Computed values

[optB88-vdW] PbCdSeTe (space group #156), (11-20) surface plane, 6.9 Å thick film: electron affinity = 3.63 eV
[PBE+D3(BJ)+SOC] lithium iodide, (110) slab, film thickness ~11 Å: electron affinity = 1.85 eV
[LDA] tungsten telluride (space group #160), free-standing 2D crystal, number of layers: 2 (remark: doubtful): electron affinity = 3.89 eV
[LDA] lutetium(III) oxide, (0001) slab, film thickness ~12 Å: electron affinity = 3.36 eV
[PBE+D3(BJ)] Ge₃H, free-standing 2D crystal, F substituted for the outermost H atoms: electron affinity = 6.99 eV
[HSEsol] Sb2Se2Te (space group R-3m), sheet, 1 layer: electron affinity = 4.62 eV
[r²SCAN] hafnium diselenide (space group #14), (001) surface plane, 9.9 Å thick film: electron affinity = 4.24 eV
[optB86b-vdW] Sn₂GeSeTe₂ (space group #156), (11-20) surface plane, 8.5 Å thick film: electron affinity = 4.14 eV
[HSE06@PBE] ordered Mg₀.₅Hg₀.₅I₂ (space group #11), free-standing 2D crystal, 1L nanosheet: electron affinity = 3.85 eV
[revPBE+D3(BJ)] BiSb₃S₃Te₃, Se incorporated on the Te sublattice (site 1 of 3) in a sheet, 1/6 substitution (remark: doubtful): electron affinity = 3.97 eV
[GGA-PBEsol] GaInO₃ (space group #148), (0001) surface plane, 4.7 Å thick film: electron affinity = 3.97 eV
[LDA] chalcopyrite copper gallium selenide (space group #122), (110) surface plane, 5.9 Å thick film: electron affinity = 4.87 eV; vs measured: CuGaSe2 (I-42d): electron affinity 4 eV
[vdW-DF2] ordered Ga₀.₂Al₀.₈Sb (space group #44), (100) surface plane, 4.4 Å thick film: electron affinity = 3.54 eV
[PBE+D3(BJ)] MgZn3O4 (space group P3m1), (11-20) surface, 4.9 Å film: electron affinity = 3.36 eV
[HSE06@PBE] WSSe (space group P-3m1), sheet, 1 layer (remark: doubtful): electron affinity = 2.91 eV
[r2SCAN+D3(BJ)] GeSSe (space group #156), free-standing 2D crystal, 1L nanosheet (remark: doubtful): electron affinity = 5.53 eV
[GGA-PBEsol] Al₂InN₂P (space group #156), (11-20) surface plane, 3.5 Å thick film: electron affinity = 3.79 eV
[LDA] ordered PtSe₁.₅Te₀.₅ (space group #156), free-standing 2D crystal, 1L nanosheet (remark: doubtful): electron affinity = 4.89 eV
[HSE] Al3PAsSb (space group Imm2), (010) surface, 8.2 Å film: electron affinity = 4.00 eV
[rev-vdW-DF2] WMoSe2Te2 (space group Cm), sheet, 2 layers: electron affinity = 4.07 eV
[vdW-DF-cx] ordered SnS₀.₅Se₀.₅ (space group #11), free-standing 2D crystal, 1L nanosheet: electron affinity = 3.44 eV
[LDA] tetragonal AGS, (110) surface plane, 4.1 Å thick film: electron affinity = 4.12 eV
[PBE+D3(BJ)] ReSSe (space group #2), free-standing 2D crystal, number of layers: 2: electron affinity = 3.96 eV
[HSE06@PBE] stibnite Sb2S3 (space group Pnma), sheet, 2 layers: electron affinity = 3.88 eV
[PBE+D3] theta-Al2O3 (space group C2/m), (100) surface, 11.5 Å film: electron affinity = 2.56 eV; vs measured: Al2O3 (amorphous): electron affinity 3 eV
[HSE06@PBE] 2H β-gallium(II) selenide, free-standing 2D crystal, 1L nanosheet: electron affinity = 3.34 eV; vs measured: GaSe (phase not stated): electron affinity 3.35 eV
[GGA-PBE] Ca₂PI (space group #166), (11-20) surface plane, 17.2 Å thick film: electron affinity = 2.45 eV
[WC] SnSiGe2 (space group R3m), (11-20) surface, 6.2 Å film, hydrogen-capped: electron affinity = 3.27 eV
[GGA-PBE] zirconium nitride chloride, free-standing 2D crystal: electron affinity = 4.60 eV
[LDA] GaAlN2 (space group P3m1), (11-20) surface, 4.8 Å film: electron affinity = 4.25 eV
[LDA] tungsten disulphide (space group #194), free-standing 2D crystal, 1L nanosheet: electron affinity = 3.66 eV; vs measured: WS2 (R3m): electron affinity 3.62 eV (film, 1 layer, inverse photoemission with UPS)
[GGA-PBE] Al₂CTe (space group #160), (11-20) surface plane, 9.0 Å thick film: electron affinity = 3.95 eV